r²SCAN gives TlFeO2 (space group R32) a theoretical density of 7.60 g/cm³ and a cohesive energy of the solid of 4.46 eV per atom.
HSE gives CdF5Fr2Rb (space group P4/mmm) a calculated bandgap energy of 5.84 eV.
r²SCAN gives CrFe2S4 (space group Imma) a site magnetic moment (max.) of 3.31 μ_B, a magnetic polarization J of 0.24 T, an absolute DOS spin polarization at EF of 28 % and a magnetic energy difference ΔE = E_other − EFM (lowest-energy other order) of -196 meV per magnetic atom.
r²SCAN gives SrNd2O4 (space group Pnma) (remark: 4f moments left out) a net spin moment of 0.00 Bohr magnetons per atom.
r²SCAN gives Ge2HfMn2 (space group I4/mmm) an E_f of -0.33 eV per atom.
r2SCAN+U predicts that Ba3Fe4CrO12 (space group C2) has a site magnetic moment (max.) of 3.65 μ_B, a magnetic polarization J of 0.00 T and a magnetic energy difference ΔE = E_other − EFM (lowest-energy other order) of -317.6 meV per magnetic atom.
r2SCAN+rVV10 gives Cu3In3Se8Si (space group P-4) a volume of 24.3 Å^3/atom.
r²SCAN gives MnCo4Ga2Al (space group I4/mmm) a volume of 11.5 Å^3/atom.
r2SCAN+U predicts that Fe4O12Sr3Tl (space group Amm2) has a volume of 12.2 Å^3/atom.
GGA-PBE gives Mg4Mo3O13 (space group P-43m) a theoretical density of 1.61 g/cm³, a signed distance to the hull of all other phases (positive above) of 96 meV/atom and a cohesive energy of the solid of 5.54 eV per atom.
r²SCAN predicts that PtRuTa (space group I4mm) has an E_f of -0.37 eV per atom.
r2SCAN+rVV10 predicts that Ca4OPSb (space group P4/nmm) has an E_f of -1.90 eV per atom.
HSE predicts that cerium orthotantalate (CeTaO4) (space group Cmc21) has a calculated lowest direct bandgap of 3.03 eV.
r²SCAN gives CrNa2S2 (space group Ibam) a net spin moment of 0.00 Bohr magnetons per atom.
r2SCANh gives BS3Y (space group P21) a calculated bandgap energy of 2.66 eV.
GGA-PBE gives Sc5SnS4 (space group R-3m) a volume of 19.1 Å^3/atom.
r²SCAN gives GdAg2Zn (space group Fm-3m) a theoretical density of 9.10 g/cm³, a cohesive energy of the solid of 2.98 eV per atom and a density of states at the Fermi energy of 0.56 per eV per atom.
r²SCAN predicts that HfIr4Ni2W (space group Amm2) has a net spin moment of 0.17 Bohr magnetons per atom.
r²SCAN gives As2Mn3 (space group F-43m) a net spin moment of 0.00 Bohr magnetons per atom. Measurements on As2Mn3 (C2/m) find a saturation moment per atom of 0.1938 μB (magnetometry).
r2SCAN+U gives Sr3Mn3Mo2O12 (space group P1) an E_f of -2.47 eV per atom.
HSE predicts that Ag2PdCl6 (space group Fm-3m) has a calculated lowest direct bandgap of 1.78 eV.
r²SCAN gives F7Mg2Tl3 (space group Cmmm) an E_f of -2.87 eV per atom.
r2SCAN+U predicts that F7Fe2K (space group I4/mmm) has a site magnetic moment (max.) of 3.87 μ_B, a magnetic polarization J of 0.00 T and a magnetic energy difference ΔE = E_other − EFM (lowest-energy other order) of -86 meV per magnetic atom.
r²SCAN predicts that Be2GaPTe2 (space group P63mc) has a G of 46 GPa and an elastic modulus (E) of 113 GPa.
r²SCAN gives B4CuMg3 (space group P-6m2) an E_f of -0.09 eV per atom.
r²SCAN gives FeIr6Mn3 (space group I4/mmm) a site magnetic moment (max.) of 3.55 μ_B, a magnetic polarization J of 0.00 T, an absolute DOS spin polarization at EF of 0.0 % and a magnetic energy difference ΔE = E_other − EFM (lowest-energy other order) of -247 meV per magnetic atom.
r2SCAN+U predicts that O11Ti6 (space group Pm) has a net spin moment of 0.05 Bohr magnetons per atom.
GGA-PBE gives B4Co2MgNi2 (space group P-4m2) a volume of 9.3 Å^3/atom.
r²SCAN predicts that cubic Laves phase LaAl2 (space group Fd-3m) has a calculated bandgap energy of 0.00 eV. In the lab, it shows a band gap of 0 eV (a metal, no gap).
r²SCAN predicts that Sb2Sn2Sr (space group R-3m) has a theoretical density of 5.75 g/cm³, a cohesive energy of the solid of 3.16 eV per atom and a density of states at the Fermi energy of 0.023 per eV per atom.
r²SCAN predicts that Bi6GdTe2 (space group P-3m1) has an E_f of -0.45 eV per atom.
HSE predicts that In2Na5Te6 (space group Cmc21) has a calculated bandgap energy of 1.71 eV.